| Compound | Symmetry | System | lab value | Method | Cell volume per atom [Å3/atom] |
|---|---|---|---|---|---|
| AgGaS<sub>2</sub> | #38 | - | AgGaS2 (I-42d): volume 21.30 Å³/atom (diffraction) | DFT (r2SCAN) | 22 |
| MgIr4Ga3 | R-3m | at 8 GPa | - | DFT (PBEsol) | 13 |
| Ba<sub>3</sub>Ta<sub>2</sub>O<sub>3</sub>S<sub>4</sub> | #173 | - | - | DFT (PBEsol) | 22 |
| GeIn<sub>2</sub>Te<sub>4</sub> | #119 | - | - | DFT (r2SCAN) | 31 |
| K<sub>2</sub>Sb<sub>2</sub>TeSe<sub>3</sub> | #1 | - | - | DFT (PBEsol) | 34 |
| Ag<sub>2</sub>HgSnS<sub>2</sub>Se<sub>2</sub> | #38 | - | - | DFT (r2SCAN) | 26 |
| CdPb<sub>4</sub>S<sub>5</sub> | #139 | uniaxially strained by +2% along [100] | - | hybrid DFT (HSE06) | 26 |
| BeCd<sub>5</sub>Te<sub>6</sub> | #156 | - | - | hybrid DFT (HSE06) | 33 |